[LAK] SrSn in Cmcm: computed E_gap = 0.00 eV
[HSE06@PBE] rock-salt SrS in No. 225, +0.5% uniaxial strain along [001]: computed E_gap = 3.48 eV; vs expt.: unstrained SrS (Fm-3m): band gap 4.1 eV (298 K)
[r²SCAN+D3(BJ)] Na3AgBr4 in No. 221: computed E_gap = 1.88 eV
[PBE] zinc-blende CdTe, at 4 GPa: computed E_gap = 0.88 eV; vs expt.: CdTe (F-43m) at ambient pressure: band gap 1.5 eV (bulk)
[GW (G₀W₀@PBE)] strontiofluorite (SrF2), -2.4% biaxial strain in the (001) plane: computed E_gap = 10.22 eV
[r2SCAN] alpha-GeTe in R3m: computed E_gap = 0.58 eV; vs expt.: optical gap 0.5 eV
[HSE06@PBE] zinc-blende BeSe in No. 216: computed E_gap = 3.45 eV; vs expt.: band gap 4.3 eV (adamantine, 300 K)
[vdW-DF-C09] HfSiC2 in No. 115, +0.75% biaxial strain in the (001) plane: computed E_gap = 0.00 eV
[HSE06] cristobalite-type BAsO4 in I-4, +1.5% biaxial strain in the (001) plane, other dimensions held: computed E_gap = 6.67 eV
[r²SCAN+D3(BJ)] K4SeS in No. 123: computed E_gap = 2.71 eV
[PBEsol] Pb2CdSTe2 in No. 164: computed E_gap = 0.20 eV
[GW (G₀W₀@PBEsol)] MgPbSe2 in No. 166: computed E_gap = 1.28 eV
[GW (G₀W₀@PBE)] CaAlSiH in No. 156, -3% biaxial strain in the (0001) plane, other dimensions held: computed E_gap = 0.82 eV
[PBEsol] MgAl2O4 spinel in Fd-3m, -3% uniaxial strain along [001], other dimensions held: computed E_gap = 5.50 eV
[HSE06@PBE] w-BN in No. 186: computed E_gap = 6.59 eV; vs expt.: BN (phase not stated): band gap 6.4 eV (300 K, indirect)
[HSE06] half-Heusler ScNiSb in No. 216: computed E_gap = 0.41 eV; vs expt.: band gap 0.38 eV (Arrhenius fit of resistivity)
[GW (G₀W₀@PBE)] zinc-blende SiGe in F-43m, -2.4% biaxial strain in the (001) plane, other dimensions held: computed E_gap = 0.84 eV; vs expt.: Si0.5Ge0.5 (alloy, amorphous): optical gap 1.45 eV (film, hydrogenated a-Si,Ge:H, about 50 at.% Ge, glow discharge, Tauc plot)
[HSE06] GaP in No. 216, on the lattice of GaAs: computed E_gap = 1.80 eV; vs expt.: unstrained GaP (zincblende, F-43m): band gap 2.25 eV (300 K)
[GW (G₀W₀@PBEsol)] InAlN2 in No. 156: computed E_gap = 1.86 eV; vs expt.: Al0.5In0.5N (alloy, wurtzite, P63mc): optical gap 2.56 eV (film, sputtered on sapphire, degenerate n-type 10^20-10^21 cm-3, Burstein-Moss shifted)
[PBEsol] bcc Rb, +0.8% biaxial strain in the (111) plane: computed E_gap = 0.00 eV; vs expt.: unstrained Rb (Im-3m): band gap 0 eV (a metal, no gap)
[HSE06] Cs2PbCl6 in No. 225, -2.4% biaxial strain in the (001) plane: computed E_gap = 2.38 eV
[PW91] CuAl in No. 194, on the lattice of AgAl: computed E_gap = 0.00 eV; vs expt.: unstrained CuAl (body-centered orthorhombic): band gap 0 eV (metallic, no gap)
[WC] purple plague (AuAl2), +2% biaxial strain in the (001) plane, other dimensions held: computed E_gap = 0.00 eV; vs expt.: unstrained AuAl2 (Fm-3m): band gap 0 eV (a metal, no gap)
[rev-vdW-DF2] Na2O in No. 225, at 2.5 GPa: computed E_gap = 2.13 eV
[PBEsol] HfScN2 in No. 129, 2 + 2 superlattice: computed E_gap = 0.00 eV
[r2SCAN] rock-salt HfC, +0.5% biaxial strain in the (110) plane: computed E_gap = 0.00 eV
[PBE0@PBE] KF in No. 225, +3% biaxial strain in the (001) plane, other dimensions held: computed E_gap = 8.85 eV; vs expt.: unstrained KF (Fm-3m): band gap 10.8 eV
[PBEsol] cubic LuH2, at 2 GPa: computed E_gap = 0.00 eV; vs expt.: LuH2 (cubic fluorite, Fm-3m) at ambient pressure: band gap 0 eV (metallic, no gap)
[PBEsol] B4AsN3 in P-43m: computed E_gap = 0.40 eV
[PBEsol] HfNbN in No. 156, on the lattice of HfMoN: computed E_gap = 0.00 eV
[PBEsol] rock-salt BaSe in Fm-3m: computed E_gap = 1.79 eV; vs expt.: band gap 3.42 eV (NaCl type, single crystal, 2 K, indirect, X conduction band to Γ valence band)
[PBE0@PBE] ZnAl2Se4 in No. 82: computed E_gap = 3.93 eV; vs expt.: band gap 3.5 eV (single crystal, 298 K)